| Crystal | Space group | System | Method | Result | measured |
|---|---|---|---|---|---|
| monoclinic Pb₂MnNbO₆ | No. 11 | - | PBE+U | largest spin moment on one atom 3.890 μB | - |
| rhombohedral ordered MnTe₀.₇₅Se₀.₂₅ | No. 166 | uniaxial strain ε = +1.5% along [0001] | PBEsol | largest spin moment on one atom 3.944 μB; energy relative to the unstrained cell 0.819 meV/atom; uniaxial stress, positive in tension 0.962 GPa | - |
| trigonal YbMn₂Sb₂ | No. 164 | -1% (0001) biaxial strain | PBE | largest spin moment on one atom 4.159 μB | unstrained YbMn2Sb2 (P-3m1): ordered moment 3.6 μB (for Mn, give or take 0.1, by neutron diffraction) |
| NaMn2O3 | R-3m | - | PBE+U | largest spin moment on one atom 4.590 μB | - |
| CeTe3 | - | sheet, -1% biaxial strain in its plane | PBE | largest spin moment on one atom 0.639 μB | - |
| monoclinic CdMnSe₂ | No. 6 | +1% (100) biaxial strain | PBEsol | largest spin moment on one atom 4.049 μB; energy relative to the unstrained cell 1.224 meV/atom; mean in-plane stress, positive in tension 0.822 GPa | - |
| hexagonal MoVTe₄ | No. 187 | - | r2SCAN | largest spin moment on one atom 1.212 μB | - |
| rhombohedral CuCrS₂ | No. 160 | - | PW91 | largest spin moment on one atom 2.900 μB | ordered moment 2.37 μB (for Cr, by neutron diffraction) |
| EuPd2Sn2 | P4/nmm | +1.5% biaxial strain in the (100) plane, other dimensions held | PBEsol | largest spin moment on one atom 6.530 μB; energy relative to the unstrained cell 5.838 meV/atom; mean in-plane stress, positive in tension 2.882 GPa | - |
| KYCoO3 | Imm2 | - | r2SCAN | largest spin moment on one atom 0.886 μB | - |
| LiMoP2O8 | P21/c | - | PBE | largest spin moment on one atom 0.849 μB | - |
| MnVO3 | R-3 | at 6 GPa | PBEsol+U | largest spin moment on one atom 4.308 μB | - |